DFT results

In experiments on unstrained CdSe (P63mc), the volume is 28.05 Å³/atom (diffraction).
Task: estimate the PBEsol result for hexagonal CdSe (+2% biaxial strain parallel to (101̄0)).
Answer: atomic volume 28.6 Å³/atom

Q: What does PBEsol give for rhombohedral magnesium cadmium zinc selenide (Mg₂CdZn₂Se₅) [R3m] (+1.5% biaxial strain parallel to (0001))?
A: The atomic volume is 25.4 Å³/atom.

Q: What does SevenNet-0+D3(BJ) (machine-learned potential) give for Cs3Cl2Br [P-3m1]?
A: The atomic volume is 43.5 Å³/atom.

Q: What does r2SCAN+SOC give for Ga3AsSb2 [P3m1] (at 4 GPa)?
A: The atomic volume is 25.2 Å³/atom.

Task: estimate the SevenNet-l3i5 (machine-learned potential) result for monoclinic strontium tantalum niobium oxide (Sr₂TaNbO₇) [Cm] (-1.5% biaxial strain parallel to (001)).
Answer: atomic volume 18.2 Å³/atom

Task: estimate the r2SCAN result for rhombohedral cadmium mercury zinc sulfide (Cd₂HgZnS₄) [R3m] (under uniaxial strain of +2% in the [11̄00] direction).
Answer: atomic volume 24.2 Å³/atom

Q: What does r2SCAN give for Ga3NAs2 [P3m1] (+2.4% biaxial strain in the (10-10) plane)?
A: The atomic volume is 19.4 Å³/atom.

Q: What does r2SCAN give for trigonal scandium aluminum gallium nitride (ScAl₃Ga₂N₆) [P3m1]?
A: The atomic volume is 11.4 Å³/atom.